Computed values

With SevenNet-l3i5 (machine-learned potential), we obtain for MnRu3B2C2 (P-6m2, no. 187) a V/N of 10.0 A^3/atom. With PBE+D3(BJ), we obtain for α-Ge3N4 a computed smallest direct gap of 2.283 eV. Calculations on Zn3Cu3Si2 (Pmmm, no. 47) (at 8 GPa) with LDA yield a V/N of 11.9 A^3/atom. With PET-MAD-S 1.6 (machine-learned potential), we obtain for KAg2PS4 (I-42m) (+1% biaxial strain in the (100) plane) a V/N of 22.9 A^3/atom. Experiment gives unstrained KAg2PS4 (I-42m) a volume of 22.56 Å³/atom (diffraction). With r2SCAN, we obtain for La2FeAlO6 (P4/mmm, no. 123) (at 20 GPa) (remark: doubtful) a max. atomic spin moment m_s of 2.149 Bohr magnetons. With PBE, we obtain for CaPbTi2O6 (P4/mmm, no. 123) (remark: doubtful) a harmonic mean of the directional hole effective masses of 1.438 mₑ. With vdW-DF-C09, we obtain for PdNi3Al4 (P4/mmm, no. 123) (remark: doubtful: it includes the strain energy of another functional's geometry) a heat of formation of -0.68 eV per atom. Calculations on K3V2F9 (P-62c) with r2SCAN yield a max. atomic spin moment m_s of 1.870 Bohr magnetons. Calculations on ordered Ge0.5Si4.5C (Cm, no. 8) (+1.5% equibiaxial strain in (010)) with PBEsol yield a density of states within about 0.4 eV of the Fermi energy of 0.144 states/eV per atom, a strain energy E_s of 5.155 meV/atom and a mean in-plane stress σ_∥ (positive = tensile) of 3.374 GPa. With PBEsol, we obtain for theta-Al2O3 (-4.5% equibiaxial strain in (001)) a cell parameter a of 11.28 Å, a cell parameter along the b axis of 2.788 Å, a c lattice constant of 5.860 Å, a density ρ of 3.800 g/cm^3, an average distance from each atom to its closest neighbor of 1.784 Å and a min. Al–1NN distance of 1.746 Å. In the lab, Al2O3 (C2/m) shows a = 11.854, b = 2.904, c = 5.622 Å (neutron powder diffraction, on the paper's own axes). In the lab, unstrained Al2O3 (θ, C2/m) shows a density of 3.69 g/cm³. With PBE, we obtain for Li7Ag2N3 (R-3m, no. 166) (under +1.8% shear between [1-100] and [0001]) a computed band-gap energy of 0.59 eV. Calculations on C9Si7 (Pm, no. 6) with GFN1-xTB (tight binding) yield a V/N of 10.7 A^3/atom.